First-principles data

formula, symmetry, case, theory, remark, result, experiment
Pt₃Ni₅Si₄, P3m1, -, r²SCAN, doubtful: it includes the strain energy of another functional's geometry, heat of formation -0.50 eV per atom, -
ordered Ba₀.₅Sr₀.₅Cd₂Si₂, Cm, +3% biaxial strain in the (001) plane, GGA-PBEsol, -, a-axis lattice constant 12.55 angstrom; lattice constant b 4.672 angstrom; cell parameter along the c axis 8.812 angstrom; density ρ 5.532 g/cc; nearest-neighbor distance averaged over all atoms 2.760 angstrom; distance from silicon to the closest atom in its first coordination shell 2.496 angstrom, -
SrMn₂BiO₆, I4mm, "-3.6% uniaxial strain along [100], other dimensions held", r²SCAN, -, nearest-neighbor distance averaged over all atoms 2.010 angstrom; distance from strontium to the closest atom in its first coordination shell 2.632 angstrom; maximum first-shell bond length around strontium 2.786 angstrom, -
B1 titanium monocarbide, -, -, LDA, -, volume 9.7 Å3/atom, volume = 10.13 Å³/atom (diffraction)